Simulation summary

| Compound | Space group | Case | Theory | Remark | Result | observed |
|---|---|---|---|---|---|---|
| AlSiTe | R-3m | - | an optimally tuned hybrid with spin-orbit coupling | - | calculated energy band gap 1.58 eV | - |
| Cu7Si | Fm-3m | - | r2SCAN | - | elongation of the equilibrium morphology 1; flatness of the Wulff polyhedron 1; weighted surface energy γ̄ (Wulff shape) 1.52 J m-2; energy of formation of a 5 nm nanocrystal 0.102 eV/atom; equilibrium morphology sphericity 0.93; relative area of the {100} form in the equilibrium morphology 16.9 % | - |
| Ag8Hg8MnSb7Se16 | P1 | - | r2SCAN+rVV10 | - | bulk modulus K 22 GPa | - |
| HfPtZn2 (010) surface | Cmcm | - | RPBE | on (010), next to Hf and Zn | RPBE dissociative adsorption energy of H2 (adjacent fragments) 0.10 eV | - |
| SrPd2Zn3 (100) surface | Cmcm | - | r2SCAN | on (100), S nearest to Sr, H to Zn | kinetic barrier to dissociation of surface-bound H2S with the r2SCAN meta-GGA 0.02 eV; TS energy for H2S bond scission calculated with the r2SCAN meta-GGA -0.546 eV | - |
| NaNb8O14 | Pbam | - | r2SCAN | the magnetic order is undecided | maximum on-site magnetic moment 0.07 Bohr magnetons; magnetisation μ0M 0.04 T; absolute spin polarisation at the Fermi level 75 %; FM stabilisation energy against the most favourable competing order 3 meV per magnetic atom | - |
| Ti4Cr2Ge5 | Ibam | (110) surface | the study of adsorption in HSE06+D4 (starting from r2SCAN's structures) | - | HSE06-D4 Ead of H -0.33 eV | - |
| TiNb2C | C2/m | - | r2SCAN | - | bulk modulus K 170 GPa | - |
| TiGeO4 | Cmmm | - | an optimally tuned hybrid (PBE-based, with a spin-orbit correction) | - | offset of the lowest direct gap above the band gap, calculated with the optimally tuned hybrid 0.00 eV | - |
| Hf2Nb2C3 (31-1) surface | C2/m | - | RPBE | on (31−1), C next to Hf and Nb, O to Nb | RPBE dissociative adsorption energy of CO (adjacent fragments) -2.78 eV | - |
| Sr2Ag3 | Cmcm | - | r2SCAN | - | magnetization M 0.00 μ_B/atom | - |
| Ba2CuO2Br | R-3m | - | r2SCAN | - | V/N 26.1 A^3/atom | volume = 25.94 Å³/atom (diffraction) |
| NaLiAu2Ge2 (011) surface | Pmn21 | - | r2SCAN | on the Li2AuGe side of (011), next to Ge | r2SCAN activation energy for H2 dissociation from the gas phase 0.66 eV; kinetic barrier to dissociation of surface-bound H2 with the r2SCAN meta-GGA 0.76 eV; TS energy for H2 bond scission calculated with the r2SCAN meta-GGA 0.66 eV; final-state energy for H2 dissociation onto adjacent sites (r2SCAN) 0.08 eV | - |
| Ba6Pd2Ag | P-31m | - | r2SCAN | - | V/N 47.1 A^3/atom | - |
| β-VTeO4 | P21/c | - | r2SCAN+U | - | V/N 13.6 A^3/atom | volume = 12.78 Å³/atom (diffraction) |
| Ti4TlAlC2 | P-6m2 | - | r2SCAN | - | magnetization M 0.00 μ_B/atom | - |